[HSE06] Li3AlSiO5 (Pna21, #33): calculated energy gap = 6.4 eV
[DD-r2SCANH] Li4Mg3O5 (R-3m, #166): calculated energy gap = 8.7 eV
[G0W0 with spin-orbit coupling] BiCdO2I (P21/m, #11): calculated energy gap = 3.3 eV; vs measured: BiCdO2I (alloy, I4/mmm): band gap 2.52 eV (nanostructure, optical absorption edge)
[PBE] Na2B2S5 (C2/c, #15): calculated energy gap = 2.3 eV
[r²SCAN] HfTaW4 (F-43m, #216): calculated energy gap = 0.0 eV
[DD-r2SCANH] NaAlS2 (I-42d, #122): calculated energy gap = 6.0 eV
[r²SCAN] CuAu-ordered InAlAs2 (P-4m2): calculated energy gap = 1.2 eV
[r2SCANh] ordered In0.5Ga0.5Te (C2/m, #12): calculated energy gap = 1.2 eV